DFT results

orthorhombic Cr₂Ni₃Pt₃ in Fmmm by HSE06 hybrid DFT (remark: doubtful: the cell isn't fully relaxed) -> mean atomic volume 13.9 Å³/atom
hexagonal Cs₂CdZnP₂ in P6̄m2 by HSE06 hybrid DFT -> mean atomic volume 31.1 Å³/atom
Ga4Se3S5 in P1, +2.4% biaxial strain in the (001) plane by DFT-LDA -> mean atomic volume 21.8 Å³/atom
tetragonal BeAg₂TiS₄ in I4̄2m by TPSSh -> mean atomic volume 20.4 Å³/atom
fergusonite lutetium tantalate in C2/c by PET-MAD-S 1.6 (machine-learned potential) -> mean atomic volume 11.8 Å³/atom; vs lab value: LuTaO4 (P2/c): volume 11.92 Å³/atom (diffraction)
La2AgF8 in C2/m by r2SCAN meta-GGA -> mean atomic volume 16.6 Å³/atom
HfZr2In9 in Fmmm by HSE06 hybrid DFT -> mean atomic volume 22.3 Å³/atom
AuPdSb in P213 by HSE06 hybrid DFT -> mean atomic volume 20.7 Å³/atom